* (100)-oriented GeSbTi surface [P4/nmm], thickness t = 7.4 Å: DFT-LDA calculated band gap 0.00 eV
* BaTa2O6 [Pbam], (100) surface, 12.2 Å film: HSE06@PBE calculated band gap 4.56 eV [lab value: bulk BaTa2O6 (orthorhombic): band gap = 4.1 eV]
* (11-20)-oriented AlInPSb surface [R3m], thickness t = 6.3 Å: DFT (PBE) (remark: doubtful: the gap is so narrow that the bands may be crossed or inverted) calculated band gap 0.11 eV
* Sn3SiGe4 [R3]: r2SCAN meta-GGA calculated band gap 0.00 eV
* Cd3STe2 [P31m]: r2SCAN meta-GGA calculated band gap 0.81 eV
* Ba2YNbO6 (BYNO) [Fm-3m]: HSE06@PBE calculated band gap 4.88 eV [lab value: band gap = 3.8 eV (powder, diffuse reflectance)]
* InAlN2 [P3m1], (11-20) surface, 8.3 Å film: DFT (PBEsol) calculated band gap 0.85 eV [lab value: Al0.5In0.5N (alloy, wurtzite, P63mc): optical gap = 2.56 eV (film, sputtered on sapphire, degenerate n-type 10^20-10^21 cm-3, Burstein-Moss shifted)]
* (0001)-oriented hexagonal diamond silicon surface [P6_3/mmc], H-capped slab of thickness 6.4 Å: HSE06@PBE calculated band gap 1.85 eV [lab value: bulk Si (4-layer polytype, P63/mmc): band gap = 1.2 eV (optical transmission)]
* (11-20)-oriented HfMoN2 surface [P-6m2], thickness t = 6.0 Å: DFT (PBE) calculated band gap 0.00 eV
* C5Si3 [P3m1]: DFT (PBE) calculated band gap 1.17 eV
* In2AlP2As [P3m1], (11-20) surface, 4.1 Å film: HSEsol calculated band gap 2.50 eV
* rock-salt LiCl [Fm-3m], (110) surface, 5.4 Å film: HSE06 hybrid DFT calculated band gap 5.73 eV [lab value: bulk LiCl (rock salt, Fm-3m): band gap = 9.4 eV (mostly low-temperature values)]
* (10-11)-oriented AuCu4 surface [R-3m], thickness t = 9.2 Å: DFT-LDA calculated band gap 0.00 eV
* (0001)-oriented lonsdaleite-type tin surface, H-capped slab of thickness 15.4 Å: r2SCAN+D3(BJ) calculated band gap 0.00 eV [lab value: bulk Sn (α): band gap = 0.0 eV (0 K, direct)]
* (001)-oriented marcasite iron ditelluride surface [Pnnm], thickness t = 9.7 Å: DFT-LDA (remark: doubtful) calculated band gap 0.00 eV [lab value: bulk FeTe2 (marcasite, Pnnm): band gap = 0.92 eV (polycrystal, thermal gap, from data above 600 K)]
* Mg3Zn2Cd3S8 [Pm]: r2SCAN meta-GGA calculated band gap 2.57 eV
* ThOS [P4/nmm]: HSE06 hybrid DFT calculated band gap 2.07 eV [lab value: optical gap = 2.22 eV (at an unstated temperature, by optical absorption, on a single crystal)]
* quartz (silica) [P3_221], (0001) surface, thickness t = 5.5 Å: DFT (PBE) calculated band gap 3.70 eV [lab value: bulk SiO2 (quartz, P3121): band gap = 9.0 eV (approximate)]
* N2NaSb [I-42d]: DFT-LDA calculated band gap 1.43 eV
* Mg3F2Br4 [I4/mmm], (100) surface, 11.8 Å film: DFT (PBE) calculated band gap 3.41 eV
* Hf3Ni2Si3 [Cmcm]: r2SCAN meta-GGA calculated band gap 0.00 eV
* Si2SnGe [P31m]: PBE0 calculated band gap 1.50 eV
* Cs2AgBiI6 [Fm-3m]: DFT (PBE) calculated band gap 0.66 eV
* α-tin monoxide: r2SCAN+D3(BJ) (remark: doubtful: so small a gap may close between the k-points) calculated band gap 0.07 eV [lab value: band gap = 0.7 eV]
* BiTe3Y [R3m], sheet, 2 ML: DFT (PBE) calculated band gap 0.15 eV
* AlGaIn2N4 [Pm]: PW91 calculated band gap 0.97 eV
* NaBi, (110) film, about 12 Å thick ({100} on the underlying cubic axes), with Cd for the outermost Na: PBE+rVV10L calculated band gap 0.00 eV
* brizziite (sodium antimonate), (11-20) surface, thickness t = 5.3 Å: HSE06@PBE calculated band gap 4.03 eV [lab value: bulk NaSbO3 (ilmenite, R-3): band gap = 3.6 eV]
* NdN (neodymium nitride) [Fm-3m]: DFT (PBE) calculated band gap 0.00 eV
* Ge4SSeTe2 [Pm], sheet, 2 layers: rev-vdW-DF2 calculated band gap 0.37 eV
* 1T-tantalum disulfide: r2SCAN meta-GGA calculated band gap 0.00 eV
* AlGaSe4Zn [I-4]: DFT (PBE) calculated band gap 1.83 eV